Computed values

Formula; Symmetry; System; Functional; Remark; Calculated Eg [eV]; lab value
Ru2NiAl3; Cmmm; -; PBE; -; 0.0; -
zinc-blende AlP; F-43m; (110) surface, 5.8 Å film; HSEsol; -; 1.1; bulk AlP (F-43m): band gap = 2.45 eV (300 K, indirect absorption edge)
diamond cubic Si; Fd-3m; -; B3PW91; -; 1.7; band gap = 1.12 eV (adamantine, 300 K)
GeSi3; P2/m; -; GLLB-SC; -; 0.8; -
rock-salt HfN; Fm-3m; (110) surface, 9.5 Å film; PBE; -; 0.0; bulk HfN (Fm-3m): band gap = 0 eV (a metal, no gap)
ε-Fe (10-10) surface; -; 8.5 Å thick film; revPBE; doubtful; 0.0; bulk Fe (Im-3m): band gap = 0 eV (a metal, no gap)
ordered In0.8Al0.2As; R3m; -; PBEsol; -; 0.0; -
Mo2CoNi (110) surface; Pmmm; 8.6 Å thick film; PBE; -; 0.0; -
Pb3SnSeTe3 (110) surface; P4/mmm; 16.1 Å thick film; PBE0; -; 1.2; -
BiSb5Te9; Cm; sheet, 2 layers; PBE+D3(BJ); -; 0.4; -
tetragonal perovskite NaTaO3; -; -; PBE0; doubtful: the step to a band edge, which was taken from another method's bands, may not hold here; 4.5; NaTaO3 (orthorhombic perovskite, Pnma): band gap = 4.0 eV
W2MoSi6 (001) surface; C222; 19.8 Å thick film; HSE06+D3(BJ)-ATM; -; 0.0; -